| crystal | symmetry | functional | remark | result | expt. |
|---|---|---|---|---|---|
| thallium iron molybdenum oxide TlFeMo2O8 | P-3m1, #164 | DFT-HSE06 | the magnetic order is undecided | maximum local magnetic moment 4.09 Bohr magnetons; magnetization 0.00 T; FM stabilisation energy against the most favourable competing order 0.0 meV per magnetic atom | - |
| silver mercury chloride Ag2HgCl5 | C2/c, #15 | r²SCAN+rVV10 | the magnetic order is undecided | maximum local magnetic moment 0.35 Bohr magnetons; magnetization 0.00 T; FM stabilisation energy against the most favourable competing order -2 meV per magnetic atom | - |
| NaV3(SO4)2(OH)6 | R-3m | r²SCAN+U | the magnetic order is undecided | maximum local magnetic moment 1.56 Bohr magnetons; magnetization 0.27 T; FM stabilisation energy against the most favourable competing order 0.0 meV per magnetic atom | - |
| intermetallic FeSn4 | P4/mmm, #123 | DFT-r2SCAN | - | maximum local magnetic moment 2.73 Bohr magnetons; magnetization 0.00 T; magnitude of the spin polarisation P at the Fermi energy 0.00 %; FM stabilisation energy against the most favourable competing order -121 meV per magnetic atom | - |
| intermetallic Ho2Co3Ga5 | Ibam, #72 | DFT-r2SCAN | 4f moments left out; the magnetic order is undecided | maximum local magnetic moment 0.98 Bohr magnetons; magnetization 0.00 T; magnitude of the spin polarisation P at the Fermi energy 0.00 %; FM stabilisation energy against the most favourable competing order -3 meV per magnetic atom | - |
| intermetallic Y3Co3Ga8 | Immm, #71 | DFT-r2SCAN | - | maximum local magnetic moment 1.74 Bohr magnetons; magnetization 0.00 T; magnitude of the spin polarisation P at the Fermi energy 0.00 %; FM stabilisation energy against the most favourable competing order -28 meV per magnetic atom | - |
| Sc10As3Te3 | P-62m, #189 | DFT-r2SCAN | - | maximum local magnetic moment 0.24 Bohr magnetons; magnetization 0.00 T; magnitude of the spin polarisation P at the Fermi energy 0.00 %; FM stabilisation energy against the most favourable competing order -4 meV per magnetic atom | - |
| SrLaFeSnO6 | Pc, #7 | r²SCAN+U | - | maximum local magnetic moment 4.01 Bohr magnetons; magnetization 0.00 T; FM stabilisation energy against the most favourable competing order -25 meV per magnetic atom | - |
| sodium copper iron oxide Na3CuFe2O6 | C2/m, #12 | r²SCAN+U | - | maximum local magnetic moment 4.00 Bohr magnetons; magnetization 0.00 T; FM stabilisation energy against the most favourable competing order -7 meV per magnetic atom | - |
| intermetallic Re3Fe13 | Amm2, #38 | DFT-r2SCAN | - | maximum local magnetic moment 2.77 Bohr magnetons; magnetization 1.90 T; magnitude of the spin polarisation P at the Fermi energy 32 %; FM stabilisation energy against the most favourable competing order 67 meV per magnetic atom | - |
| intermetallic MnCoAl2 | P4/mmm, #123 | DFT-r2SCAN | - | maximum local magnetic moment 2.90 Bohr magnetons; magnetization 0.60 T; magnitude of the spin polarisation P at the Fermi energy 10 %; FM stabilisation energy against the most favourable competing order 58 meV per magnetic atom | - |
| Nb2Cr2C3 | R-3m | DFT-r2SCAN | - | maximum local magnetic moment 1.99 Bohr magnetons; magnetization 0.00 T; magnitude of the spin polarisation P at the Fermi energy 0.00 %; FM stabilisation energy against the most favourable competing order -144 meV per magnetic atom | - |
| alpha-MnSO4 | - | r²SCAN+U | - | maximum local magnetic moment 4.25 Bohr magnetons; magnetization 0.00 T; FM stabilisation energy against the most favourable competing order -5 meV per magnetic atom | ordered moment = 4.8 μB (orthorhombic, for Mn, 4.2 K) |
| kambaldaite (NaNi4(CO3)3(OH)3·3H2O) | - | r²SCAN+U | - | maximum local magnetic moment 1.71 Bohr magnetons; magnetization 0.00 T; FM stabilisation energy against the most favourable competing order -9 meV per magnetic atom | - |
| Ca2Mn(OH)6 | P21/c, #14 | r²SCAN+U | the magnetic order is undecided | maximum local magnetic moment 4.19 Bohr magnetons; magnetization 0.43 T; FM stabilisation energy against the most favourable competing order -1 meV per magnetic atom | - |
| intermetallic Ho2Mg | I4/mmm, #139 | r²SCAN+rVV10 | 4f moments left out | maximum local magnetic moment 0.26 Bohr magnetons; magnetization 0.14 T; magnitude of the spin polarisation P at the Fermi energy 18 % | - |
| magnesium chromium boride MgCr2B6 | Immm, #71 | DFT-r2SCAN | - | maximum local magnetic moment 0.94 Bohr magnetons; magnetization 0.00 T; magnitude of the spin polarisation P at the Fermi energy 0.00 %; FM stabilisation energy against the most favourable competing order -11 meV per magnetic atom | - |
| mcbirneyite (Cu3V2O8) | - | r²SCANh | - | maximum local magnetic moment 0.73 Bohr magnetons; magnetization 0.00 T; FM stabilisation energy against the most favourable competing order -4 meV per magnetic atom | - |
| Mn3TeO6 | R-3 | DFT-r2SCAN | - | maximum local magnetic moment 4.12 Bohr magnetons; magnetization 0.00 T; FM stabilisation energy against the most favourable competing order -29 meV per magnetic atom | - |
| copper nickel oxide CuNi3O6 | Cmmm, #65 | r²SCANh | - | maximum local magnetic moment 0.74 Bohr magnetons; magnetization 0.13 T | - |
| manganese hafnium telluride MnHf8Te6 | Pmmn, #59 | DFT-r2SCAN | the magnetic order is undecided | maximum local magnetic moment 2.88 Bohr magnetons; magnetization 0.00 T; magnitude of the spin polarisation P at the Fermi energy 0.00 %; FM stabilisation energy against the most favourable competing order 0.0 meV per magnetic atom | - |
| CuTi2O2(PO4)2 | P21/c, #14 | r²SCAN+U | the magnetic order is undecided | maximum local magnetic moment 0.73 Bohr magnetons; magnetization 0.00 T; FM stabilisation energy against the most favourable competing order 0.0 meV per magnetic atom | - |
| manganese tungsten oxide Mn3WO6 | R-3, #148 | r²SCAN+U+rVV10 | the magnetic order is undecided | maximum local magnetic moment 4.13 Bohr magnetons; magnetization 0.00 T; FM stabilisation energy against the most favourable competing order -15 meV per magnetic atom | Mn3WO6 (Ni3TeO6-type, R3): ordered moment = 4.2 μB (for Mn, 5 K, neutron powder diffraction) |
| intermetallic Zr3Rh | I-42m, #121 | DFT-r2SCAN | the magnetic order is undecided | maximum local magnetic moment 0.13 Bohr magnetons; magnetization 0.04 T; magnitude of the spin polarisation P at the Fermi energy 6 %; FM stabilisation energy against the most favourable competing order 2 meV per magnetic atom | - |